Calculated properties

CsInBr4 (space group I-4) / HSE06 hybrid DFT / calculated band gap: 4.3 eV
Ga11Fe2Lu2 (space group #139) / r2SCAN meta-GGA / spin polarisation of a current along its best direction: 9 % / largest altermagnetic splitting: 0.65 eV / mean altermagnetic splitting: 0.164 eV / lead of the best altermagnetic order over the best other: 8.1 meV per magnetic atom
AlCuNa2As2 (space group #72) / HSE06 hybrid DFT / calculated band gap: 1.4 eV
Al3Ni2Lu (space group #191) / r2SCAN meta-GGA / bulk modulus: 128 GPa
Lu6Co22P (space group Fm-3m) / r2SCAN meta-GGA / largest atomic moment: 1.96 μB / magnetisation: 0.97 T / size of the spin polarisation at Fermi level: 59 % / lead of parallel spins over the best other order: 163 meV per magnetic atom
Pd2CuSn (space group Pmma) / r2SCAN meta-GGA / density: 10.66 g/cm³ / energy above competing phases: 73 meV/atom / cohesive energy: 4.16 eV/atom / states at Fermi level: 0.56 per eV per atom; vs experimental value: Pd2CuSn (cabriite, Pmmm): density 10.73 g/cm³ (X-ray density)
ordered Rb0.4Na0.6N3 (space group #2) / r2SCAN meta-GGA / volume: 16 Å³ per atom
MnZnSb (space group R3m) / r2SCAN meta-GGA / formation energy: -0.1 eV per atom
Ba2Sr(PO4)2 (space group R-3m) / r2SCAN+rVV10 / calculated band gap: 6.2 eV
Li5CN3 (space group Cm) / r2SCAN meta-GGA / volume: 8 Å³ per atom
RuSi4P4 (space group #1) / r2SCAN meta-GGA / electronic permittivity: 13.47 / lowest optical vibration at Γ: 202 cm⁻¹ / highest vibration at Γ, with the longitudinal shift: 534 cm⁻¹
ReBaO3 (space group #221) / r2SCAN meta-GGA / density: 9.35 g/cm³ / cohesive energy: 5.93 eV/atom
LiSbS2 (space group #8) / rev-vdW-DF2 / calculated band gap: 0.1 eV
FeNaF4 (space group #88) / r2SCAN+U / volume: 12 Å³ per atom; vs experimental value: FeNaF4 (P21/c): volume 12.99 Å³/atom (diffraction)
YP3O9 (space group #20) / an optimally tuned hybrid with spin-orbit coupling / calculated band gap: 9.8 eV
Mn3Rh (space group Cmcm) / r2SCAN meta-GGA / largest atomic moment: 3.78 μB / magnetisation: 0.88 T / size of the spin polarisation at Fermi level: 7 % / lead of parallel spins over the best other order: -242 meV per magnetic atom; vs experimental value: Mn3Rh (cubic, Pm-3m): ordered moment 3.5 μB (for Mn, 4.2 K)
GaLiGe (space group #186) / DFT (PBE) / formation energy: -0.3 eV per atom
Al3AgTh2 (space group #191) / r2SCAN meta-GGA / bulk modulus: 84 GPa
TiNa2Cl4 (space group #55) / DFT (PBE) / formation energy: -1.6 eV per atom
Ni4CuO5 (space group #87) / r2SCAN+U / largest atomic moment: 1.65 μB / magnetisation: 0.00 T / lead of parallel spins over the best other order: -79 meV per magnetic atom
Cu2Co3Y (space group #191), double counting: fixed, kelvin: 600 / PBEsol+DMFT at 600 K with a fixed double counting / magnetic ions' share of the states at the poorer edge of the gap by DMFT, taken as 0 if there is no gap or a wide band sets it: 0.0 %
wurtzite GaAs / r2SCAN+rVV10 / formation energy: -0.4 eV per atom; vs experimental value: GaAs (zincblende, F-43m): formation enthalpy -74.1 kJ/mol, or -0.384 eV/atom (298.15 K)
Rb2GeF6 (space group #186) / DFT (PBE) / volume: 18 Å³ per atom; vs experimental value: volume 16.35 Å³/atom (diffraction)
VBrF (space group I41md) / r2SCAN+U / density: 4.02 g/cm³ / energy above competing phases: 161 meV/atom